DFT results

Calculations on NaIn2BiI6 [R3] with DFT (r2SCAN) yield a formation energy per atom of -0.83 eV atom⁻¹.

With PET-MAD-S 1.6 (machine-learned potential), we obtain for CsLi2F3 [Immm] an atomic volume of 13.4 Å³/atom.

Calculations on SnInZr₄N₂ [P6̄m2] with vdW-DF3-opt2 yield a formation energy per atom of -1.24 eV atom⁻¹.

Calculations on rhombohedral arsenic telluride ((0001) biaxial strain, ε = -1.6%) with HSE06+D3(BJ) yield a theoretical lowest direct bandgap of 0.373 eV, a strain energy per atom of 4.567 meV/atom and an average in-plane stress (tensile positive) of -1.906 GPa. In experiments on unstrained As2Te3 (monoclinic, C2/m), the band gap is 1.0 eV (0 K).

Calculations on Ga₅Sb₃Te₃ [Pmm2] with DFT (r2SCAN) yield a formation energy per atom of -0.30 eV atom⁻¹.

Calculations on SrCO3 [R3m] (+2% uniaxial strain along [1-100], other dimensions held) with DFT-PBEsol yield a static k value of 9.3. As measured, unstrained SrCO3 (Pnma) has a static permittivity of 8.85 (powder, 298 K, dielectric measurement at 200 kHz).

With M11, we obtain for cesium silver bismuth bromide [Fm3̄m] a theoretical energy band gap of 6.82 eV. Experimentally, it has a band gap of 2.1 eV (cubic double perovskite (elpasolite), powder, diffuse reflectance UV-vis).

With optB88-vdW, we obtain for Sn₃AgAu₄ [Pmm2] (ε_[001] = -1%, uniaxial) (remark: doubtful: it relaxed to a cell whose proportions differ from the given one's by over 8%) an atomic volume of 23.3 Å³/atom.

With DFT (r2SCAN), we obtain for Zr4NiCo [I422] an atomic volume of 18.2 Å³/atom.

Calculations on Ga₆P₅As [P4̄m2] with B3PW91 yield a theoretical lowest direct bandgap of 2.656 eV.

Calculations on Cu₄AgTi [F4̄3m] with hybrid DFT (HSE06) yield an atomic volume of 13.5 Å³/atom.

Calculations on Ag2ScBO4 [I-4] with r²SCAN+D3(BJ) yield a theoretical lowest direct bandgap of 1.777 eV.